## intermetallic Fe2Pd4CuAg in P4/mmm, 1/1 SL
EAM (force field) results
atomic volume: 14.0 Å³ per atom

## intermetallic OsRuAl4 in Pmc2_1, 1/1 SL
HSE results
D(E) averaged from about 0.4 eV below to about 0.4 eV above E_F: 0.300 states/eV per atom

## Ac2H2ClFI2 in R3m, 1 + 1 superlattice
rVV10 results
E_f: -2.04 eV atom⁻¹

## intermetallic Pd5Sn in Cmmm
SevenNet-l3i5 (machine-learned potential) results
G_H: 41.79 GPa
Young's modulus (Voigt–Reuss–Hill average): 114.4 GPa
Poisson's ratio (Hill): 0.369
longitudinal acoustic velocity (polycrystalline average): 4.254 km s⁻¹
polycrystalline shear wave velocity: 1.938 km s⁻¹
elastic Debye temperature θ_D: 257.1 K

## K2Na2PoTe in P4/nmm, 2/2 SL
PET-MAD-S 1.6 (machine-learned potential) results
E_f: -1.16 eV atom⁻¹

## BaGaBi in P3m1
AK13 results
hole effective mass (harmonic mean over directions): 0.400 mₑ

## B19 TiAu in Pmma
LDA (VWN) results
remark: doubtful: the result may owe much to the strain of another method's geometry
maximum local spin moment: 0.380 μ_B
experiment: ordered moment = 0.15 μB (orthorhombic Pmma, for Ti, neutron diffraction)

## lithium samarium telluride (LiSmTe2) in R-3m
PET-OMat-S (machine-learned potential) results
G_H: 17.09 GPa
Young's modulus (Voigt–Reuss–Hill average): 43.33 GPa
second-order elastic constant C11: 63.44 GPa
second-order elastic constant C12: 19.23 GPa
second-order elastic constant C13: 17.64 GPa
second-order elastic constant C33: 46.83 GPa

## Au4LuMg2YZn4 in P2/m, 1/1 SL
r²SCAN results
E_f: -0.60 eV atom⁻¹

## Br2Cl2Li2Mn in Pmm2, 2/2 SL
r²SCAN results
G_H: 14.31 GPa
Young's modulus (Voigt–Reuss–Hill average): 35.86 GPa
maximum local spin moment: 4.566 μ_B
M_orb for the most magnetic atomic species: 0.003 μ_B
Poisson's ratio (Hill): 0.253
longitudinal acoustic velocity (polycrystalline average): 3.646 km s⁻¹

## Ba2SrMgS4 in P2/m
GGA-PBEsol results
average electron effective mass: 0.43 mₑ

## intermetallic Zr3Ta3AlIr in R3, 1/1 SL
BEEF-vdW results
atomic volume: 18.8 Å³ per atom

## nickel palladium platinum silicide (Ni2PdPtSi2) in P4mm, 1/1 SL
HSE results
calculated electronic band gap: 0.00 eV

## intermetallic Mo2Fe3Co2Ni3 in Pm, 1/1 SL
GGA-PBEsol results
D(E) averaged from about 0.4 eV below to about 0.4 eV above E_F: 1.083 states/eV per atom
spin polarization around the Fermi energy: -22.67 %
maximum local spin moment: 2.176 μ_B

## Ba2CaIn2Sb4 in C2/m
r²SCAN results
E_f: -0.90 eV atom⁻¹

## scandium titanium phosphide (ScTi3P2) in I4mm
HSE results
calculated electronic band gap: 0.00 eV

## intermetallic Pt3Rh3Mg4In2 in P4/mmm, 1/1 SL
HSE results
E_f: -0.80 eV atom⁻¹

## CsPbP in R3m
r²SCAN results
hole effective mass (harmonic mean over directions): 0.502 mₑ

## intermetallic MoPt2Pd2 in C2/m
MACE-MPA-0 (machine-learned potential) results
G_H: 98.29 GPa
Young's modulus (Voigt–Reuss–Hill average): 260.1 GPa
Γ-point frequency of the computational cell's topmost phonon branch: 194.5 cm-1
Poisson's ratio (Hill): 0.323
longitudinal acoustic velocity (polycrystalline average): 4.983 km s⁻¹
polycrystalline shear wave velocity: 2.547 km s⁻¹

## AgCl3FeI in P1
HSE results
atomic volume: 35.5 Å³ per atom

## intermetallic Pd2Pt2CoNi in P2_1/m, 2/2 SL
EAM (force field) results
atomic volume: 13.5 Å³ per atom

## ordered Ba0.5Ca0.5Ag2 in Pmmm, 1/1 SL
v2-sregTM results
D(E) averaged from about 0.4 eV below to about 0.4 eV above E_F: 0.415 states/eV per atom

## intermetallic La2FeRuAl6 in P4/mmm, 1/1 SL
revTPSS results
calculated electronic band gap: 0.00 eV

## intermetallic Ti2Ni3CuGa2 in P3m1
GGA-PBEsol results
atomic volume: 13.1 Å³ per atom